DFT results

Calculations on Sc2Ti4O11 (space group C2/m) with DFT-HSE06 yield a lowest ω_opt(Γ) (< 0 if imaginary) of 113.8 cm-1.

With DFT-PBEsol, we obtain for SrAs2Se2S2 (space group P1) (remark: doubtful) a total (electronic + ionic) dielectric constant of 21.

Calculations on 3R-molybdenum diselenide (space group R3m) with AK13 yield a calculated Eg^dir of 1.449 eV. When MoSe2 (P63/mmc) is measured, the smallest direct gap is 1.54 eV (spectroscopic ellipsometry).

Calculations on LaIr3Ni2 (space group P6/mmm) with PET-OMat-S (machine-learned potential) yield a Voigt–Reuss–Hill shear modulus of 79.41 GPa, a Young's modulus (Voigt–Reuss–Hill average) of 209.8 GPa, an elastic stiffness c11 of 294.2 GPa, an elastic stiffness c12 of 157.8 GPa, an elastic stiffness c13 of 130.0 GPa and an elastic stiffness c33 of 332.7 GPa.